In the lab, La3Au3Sb4 (I-43d) shows a smallest direct gap of 0.7 eV (polycrystal, optical reflectivity). With HSE, we obtain for La3Au3Sb4 in I-43d a calculated direct band gap of 1.02 eV.
Calculations on Ca2Mn3O8 in C2/m (temperature: 300) with r²SCAN yield a r2SCAN BTE 4ph share of heat-carrying phonon scattering at T = 300 K of 3.0 % and a phonon mean free path at which the normalized cumulative κ_L reaches 0.5 (BTE with r2SCAN, T = 300 K) of 60.8 nm.